First-principles data

tetragonal K2TaNbO6 (space group P4mm) by PBEsol -> calculated minimum direct energy gap 2.372 eV
tetragonal TaNbO5 (space group I4mm) by HSE06@PBE -> calculated minimum direct energy gap 3.167 eV
1T-HfS2 (space group P-3m1), +3% biaxial strain in the (0001) plane, other dimensions held by HSE06 -> calculated minimum direct energy gap 2.610 eV
orthorhombic Ge2N2O (space group Cmc2_1) by mBJ -> calculated minimum direct energy gap 4.722 eV
monoclinic Ga4Al3As7 (space group Cm), +2.4% (100) biaxial strain, out-of-plane dimension fixed by HSE06@PBE -> calculated minimum direct energy gap 1.451 eV
Ga3AlN4 (space group Pm), +1% biaxial strain in the (001) plane by HSE06@PBE -> calculated minimum direct energy gap 3.566 eV [expt.: Ga3AlN4 (alloy, P63mc): band gap = 3.95 eV (film, 106 nm, 300 K, spectroscopic ellipsometry)]
trigonal YGaAl2N4 (space group P3m1), -3% [0001] uniaxial strain, lateral dimensions fixed by GW (G₀W₀@PBE) -> calculated minimum direct energy gap 3.710 eV
Ga4TeSe3 (space group P3m1), at 4 GPa by HSE06@PBE -> calculated minimum direct energy gap 1.268 eV
tetragonal Hf2CO2 (space group I-4m2), at 3 GPa by HSE06 -> calculated minimum direct energy gap 1.353 eV
tetragonal SiSe2 (silicon(IV) selenide) (space group I-42d), same cell size and shape as GeSe2 by PBE0@PBE -> calculated minimum direct energy gap 4.125 eV
tetragonal Cd2ZnS2Se (space group I-4m2), +1% (001) biaxial strain, out-of-plane dimension fixed by PBE0@PBE -> calculated minimum direct energy gap 2.671 eV
rhombohedral SnSi7C8 (space group R3m) by HSEsol -> calculated minimum direct energy gap 2.940 eV
monoclinic Rb6ClBr5 (space group C2/m), (100) in-plane biaxial strain of +0.5% by HSE06@PBE -> calculated minimum direct energy gap 5.260 eV
tetragonal Sc2O2Te (space group I4/mmm) by PBE (remark: doubtful: the gap is so narrow that the bands may be crossed or inverted) -> calculated minimum direct energy gap 1.699 eV
YB3O6 (space group Ibam), +2.4% biaxial strain in the (100) plane by r2SCAN+SOC -> calculated minimum direct energy gap 5.723 eV
cubic Ca3PbF8 (space group Pm-3m) by rSCAN -> calculated minimum direct energy gap 6.013 eV
rock-salt lead(II) telluride, +1.5% [111] uniaxial strain by PBE -> calculated minimum direct energy gap 0.826 eV [expt.: unstrained PbTe (rocksalt, Fm-3m): smallest direct gap = 0.32 eV (300 K, direct)]
rhombohedral double perovskite Ba2BiTaO6 by HSE06@PBE -> calculated minimum direct energy gap 3.700 eV [expt.: Ba2BiTaO6 (R-3): band gap = 3.2 eV (film, 40 nm, optical absorption)]
orthorhombic HfZrSi2O8 (space group Amm2), at 1.5 GPa by rev-vdW-DF2 -> calculated minimum direct energy gap 3.093 eV
HfSn2S5Se, atomically thin sheet, biaxial strain ε_∥ = -1.2% by WC -> calculated minimum direct energy gap 0.949 eV
ScSbSe2Te, atomically thin sheet by PW91 -> calculated minimum direct energy gap 0.628 eV
Al2TeSe (space group R3m) by B3LYP -> calculated minimum direct energy gap 2.588 eV
wurtzite gallium(III) arsenide (space group P6_3mc), applied [11-20]–[1-100] shear of +4.5% by PBE -> calculated minimum direct energy gap 0.345 eV [expt.: unstrained GaAs (F-43m): band gap = 1.42 eV (298 K, direct)]
wurtzite ZnSe (space group P63mc) by HSE03 -> calculated minimum direct energy gap 2.353 eV [expt.: band gap = 2.8 eV (wurtzite, 300 K, direct)]